Simulation summary

## CrB-type PdZr
r2SCAN results
formation energy: -0.68 eV per atom
expt.: PdZr (Cm): formation enthalpy = -122.6 kJ/mol (high-temperature mixing calorimetry at 1400 K)

## quadruple perovskite Cu3LaO12Ru4
r2SCAN results
formation energy: -1.38 eV per atom

## Aurivillius-phase Bi2O9W2 (Pbcn)
r2SCAN results
formation energy: -1.99 eV per atom

## tetragonal MgNi2O4 (I41/amd)
r2SCAN results
formation energy: -1.61 eV per atom

## Zr8Ga4CN3 (P-3m1)
r2SCAN results
formation energy: -1.16 eV per atom

## Cs16Ag7Nd8NiBr48 (I4/mmm)
HSEsol results
formation energy: -1.75 eV per atom

## orthorhombic Ni3O8V2 (Cmce)
HSE06 results
formation energy: -2.03 eV per atom

## Mg2Sn2As3P (C2)
r2SCAN results
formation energy: -0.41 eV per atom

## trigonal Al42C18N18S (P31m), no spin
r2SCAN results
formation energy: -0.66 eV per atom

## orthorhombic BrLa5Sb4 (Immm)
r2SCAN+rVV10 results
formation energy: -1.56 eV per atom

## monoclinic Ga3Pd7 (C2/m)
r2SCAN results
formation energy: -0.59 eV per atom

## Lu24Cu23InO72 (P-1)
r2SCAN+U results
formation energy: -2.27 eV per atom

## Ag8Cu8Zn8Sn7OsSe32 (I-4)
HSEsol results
formation energy: -0.44 eV per atom

## hexagonal CoZn3 (P63/mmc)
r2SCAN results
formation energy: -0.01 eV per atom

## cubic Ag32O15 (P-43m), no spin
r2SCAN results
formation energy: -0.14 eV per atom

## cubic Cd3S4Zn (P-43m)
r2SCAN+rVV10 results
formation energy: -0.82 eV per atom